Simulation summary

* PoBiBr in P3m1: r2SCAN+D3(BJ) electron effective mass m* 0.14 m₀
* Al5In in P4/mmm: HSE03 calculated band gap 0.00 eV
* Mg3Si2(100) slab in P4_32_12, film 5.2 angstroms in thickness: r²SCAN work function Φ 3.83 eV
* YScNi2Zn in Imm2, (010) surface, 10.4 Å film: LDA (remark: doubtful: it includes the strain energy of another functional's geometry) surface energy γ 1.79 J/m^2
* Au3RbSi(11-20) slab in R3m, film 13.6 angstroms in thickness: LDA (remark: doubtful: it includes the strain energy of another functional's geometry) surface energy γ 0.73 J/m^2
* Cs2ZrI3Cl3 in Fmm2, Te substituting for Cl (site 2 of 2), 16.7% Te: HSE cell length a 11.29 Å, lattice constant b 11.56 Å, c 11.97 Å, average distance from the dopant site to its nearest neighbor 2.841 Å, change in average atomic volume 3.739 %
* CuIr2Sr2Si3(010) slab in Amm2, film 8.4 angstroms in thickness: GGA-PBEsol work function Φ 3.54 eV
* Rh2CeGe2 in I4/mmm: HSE (remark: doubtful) DOS spin polarization near E_F -1.73 %, maximum site-projected spin moment 0.954 Bohr magnetons; vs lab value: ordered moment 2.15 μB (for Ce)
* Föppl-structure dilithium peroxide, zirconium-for-lithium substitution (site 2 of 2), 1 of 16 replaced: r²SCAN calculated max. energy gap near E_F 2.377 eV, calculated highest occupied to lowest unoccupied eigenvalue gap 0.112 eV; vs lab value: undoped LiO (P63/mmc): optical gap 3.0 eV (powder, 295 K, UV/Vis diffuse reflectance)
* ZrNiGeAs in P4/nmm, platinum-for-nickel substitution, 1 of 8 replaced: GGA-PBEsol energy of substitution 0.48 eV
* TiGeO4 in Pmc2_1, nitrogen-for-oxygen substitution (next to 2 Ge and 1 Ti), 1 of 16 replaced: vdW-DF2 calculated max. energy gap near E_F 1.383 eV, calculated highest occupied to lowest unoccupied eigenvalue gap 0.932 eV
* Al4Mo2Sc in I4/mmm, neutral vacant molybdenum site, calculated in a cell of 28 atoms: HSE density of states within about 0.4 eV of the Fermi energy 0.320 states/eV per atom
* SrCu2SiS4 in I-42m, (100) surface, 9.2 Å film: r²SCAN electron affinity 3.37 eV
* GaIn2P2As in P-3m1, tin-for-arsenic substitution, 1 of 4 replaced: r²SCAN (remark: doubtful) energy of substitution 0.55 eV
* Sc3Ru2Pt in P4/mmm: GGA-PBEsol lowest zone-center optical phonon frequency (negative if imaginary) 82.54 cm^-1
* PtMn in P4/mmm, Nb substituting for Mn, 1 in 16: MACE-MPA-0 (machine-learned potential) (remark: doubtful: it relaxed to a cell whose proportions differ from the given one's by over 8%) energy of substitution -0.28 eV
* ReVMo2Te8 in Imm2: r2SCAN+rVV10 electron effective mass m* 1.00 m₀
* Pb5STe2Se2 in Imm2: GLLB-SC directionally averaged hole effective mass (harmonic mean) 0.152 m₀
* CmPt2 in Fd-3m, neutral Cm-for-platinum substitution, calculated in a cell of 24 atoms: GGA-PBEsol density of states within about 0.4 eV of the Fermi energy 0.693 states/eV per atom, DOS spin polarization near E_F -20.04 %, total spin moment m_s of the cell 62.18 Bohr magnetons, maximum site-projected spin moment 6.643 Bohr magnetons
* NiRu3(11-20) slab in P-6m2, film 5.3 angstroms in thickness: optB86b-vdW (remark: doubtful: it includes the strain energy of another functional's geometry) surface energy γ 3.49 J/m^2
* Cd3STe2(11-20) slab in P3m1, film 8.9 angstroms in thickness: HSE surface energy γ 0.20 J/m^2
* PtSeTe in P-3m1, neutral selenium-on-platinum antisite defect (next to 3 Se and 3 Te), calculated in a cell of 36 atoms: r2SCAN+D3(BJ) average displacement of first-nearest-neighbor atoms away from the defect site 0.166 Å, maximum host-atom displacement 0.218 Å
* CdSe in R3m, neutral Se vacancy (site 3 of 3), 42-atom cell, Cd-rich: SCAN+rVV10 (remark: doubtful: it includes the strain energy of another functional's geometry) energy of formation 1.88 eV
* PdNiSn in P-62m: MACE-MPA-0 (machine-learned potential) volume per atom 15.9 Å³/atom
* FeAsO4 (iron(III) arsenate) in Pmn2_1, (100) slab, film 5.8 angstroms in thickness: r²SCAN (remark: not the ground state) maximum site-projected spin moment 4.098 Bohr magnetons
* Cu3Ni2Ru2 in R3m: HISS density of states within about 0.2 eV of the Fermi energy 0.487 states/eV per atom
* Pt in I4/mmm: WC density of states within about 0.2 eV of the Fermi energy 1.128 states/eV per atom, avg. Fermi velocity v_F 6.553 10⁵ m/s
* Cr4SnSe8 in F-43m, neutral Sn-on-Cr antisite, 26-atom cell: PBEsol+DMFT maximum long-time d-shell magnetic moment in the paramagnetic phase 3.143 Bohr magnetons, maximum instantaneous local moment of a d shell 3.381 Bohr magnetons
* Nb9Bi2S16 in Cm, close pair: rMS-RPBEl density of states within about 0.4 eV of the Fermi energy 0.465 states/eV per atom
* Y2FeZnC in P4/mmm, neutral Y-on-Zn antisite, 30-atom cell: r2SCAN+rVV10 (remark: doubtful) total spin moment m_s of the cell 1.767 Bohr magnetons
* Bi2STeI2 in Pm: PET-OMat-S+D3(BJ) (machine-learned potential) Hill shear modulus 8.39 GPa, VRH Young's modulus 21.70 GPa, polycrystalline Poisson's ratio ν (Hill average) 0.294
* Pd2Cr2C(10-11) slab in R-3m, film 9.6 angstroms in thickness: HSE (remark: doubtful: it includes the strain energy of another functional's geometry) surface energy γ -0.38 J/m^2